Calculated properties

ordered In0.5Ga0.5Sb (C222, no. 21) by MACE-MPA-0 (machine-learned potential) (remark: without LO-TO splitting) → highest Γ-point phonon frequency 122 cm⁻¹
RuPtCuAl3 (I4/mmm) by DFT-LDA (remark: doubtful: it includes the strain energy of another functional's geometry) → enthalpy of mixing ΔH_mix from the P4/mmm end members Ru2CuAl3 and Pt2CuAl3 -42.05 meV/atom
YScCSe (P-6m2) by PET-OMAD-S (machine-learned potential) → G_VRH 75.87 GPa, E_Hill 183.6 GPa, C11 195.4 GPa, C12 58.40 GPa, C13 56.24 GPa, C33 217.0 GPa
ZrWC2 (P-6, no. 174) by r²SCAN+SOC → ΔEf -0.05 eV atom⁻¹
AlAuS2 (P6_3/mmc, no. 194) by r²SCAN+D4 (remark: without LO-TO splitting) → highest Γ-point phonon frequency 512 cm⁻¹
CaWO4 (I41/a), -1.5% uniaxial strain along [001] by DD-RSH-CAM → calculated electronic band gap 7.48 eV
ordered HgS0.4Se0.6 (R3m, no. 160) by HSE06 hybrid DFT → volume 28.0 Å³/atom
BaGa2Te4 (Cccm) by BEEF-vdW → volume 37.4 Å³/atom
AlHg2CuSe4 (I-4, no. 82) by mBEEF → calculated electronic band gap 0.21 eV
NbLuO4 (Cmcm, no. 63) by r2SCAN meta-GGA → static relative permittivity 9.9 [experiment: NbLuO4 (C2/c): static permittivity 17.4 (ceramic, microwave frequency (GHz))]
Sn2CuAu2Co (Immm, no. 71), uniaxial [100] strain of +0.75% by DFT (PBEsol) (remark: not the ground state) → mean density of states in a window of roughly ±0.2 eV centred on EF 0.640 states/eV per atom, DOS spin polarization near EF -34.58 %, largest local magnetic moment (spin contribution) 0.921 μB, energy difference ΔE with respect to the unstrained lattice 0.274 meV/atom, axial stress under uniaxial loading (tensile positive) 0.640 GPa
GaAl2PAs2 (I-4m2), -2% uniaxial strain along [001] by vdW-DF3-opt1 → energy difference ΔE with respect to the unstrained lattice 2.080 meV/atom, axial stress under uniaxial loading (tensile positive) -1.472 GPa
ordered Cd0.875Zn0.125Te (P3m1, no. 156) by Stillinger-Weber (force field) → C44 17.50 GPa, Poisson's ratio (Voigt–Reuss–Hill average) 0.304, longitudinal sound velocity vl (polycrystalline) 3.476 km s⁻¹, speed of sound (shear waves, polycrystal) 1.845 km s⁻¹, Debye temperature from elastic constants 191.0 K
K2AgNbO4 (I-4) by MACE-MPA-0 (machine-learned potential) → volume 20.5 Å³/atom
Pt2CoCr (P4/mmm, no. 123) by r²SCAN+SOC → calculated electronic band gap 0.00 eV
Zn2NaRbP2 (P4mm, no. 99) by r2SCAN meta-GGA → electron effective mass m* 0.15 m_e
AuGeAs (P3m1) by r2SCAN meta-GGA (remark: without LO-TO splitting) → highest Γ-point phonon frequency 145 cm⁻¹
Y3AsS2 (P-3m1) by DFT (PBEsol) → ρ(300 K) 23.3 uOhm cm
HgSn2Pb2Se5 (Cm, no. 8), constrained to the Pb2Sn2HgS5 lattice by PET-MAD-S 1.6 (machine-learned potential) (remark: without LO-TO splitting) → highest Γ-point phonon frequency 227 cm⁻¹
Ga3Sb2 (P-3m1, no. 164) by OFR2 (remark: doubtful: it includes the strain energy of another functional's geometry) → ΔEf 0.06 eV atom⁻¹
PdGeS4 (P2/m, no. 10), pressurized to 4 GPa by vdW-DF-C09 → volume 17.4 Å³/atom
SnTi2ZrS8 (P2/m, no. 10), (001) plane strained biaxially by +1.5% by r2SCAN meta-GGA (remark: doubtful: the gap is so narrow that the bands may be crossed or inverted) → calculated electronic band gap 0.14 eV
Cu3Si (P4/mmm, no. 123) by DFT-LDA → ΔEf 0.04 eV atom⁻¹ [experiment: Cu3Si (phase not stated): formation enthalpy -13.6 kJ/mol]
thortveitite-type In2Ge2O7 (C2/m, no. 12), (001) plane strained biaxially by +1% by PET-OMAD-S (machine-learned potential) → volume 13.1 Å³/atom [experiment: unstrained In2Ge2O7 (C2/m): volume 12.73 Å³/atom (300 K, diffraction)]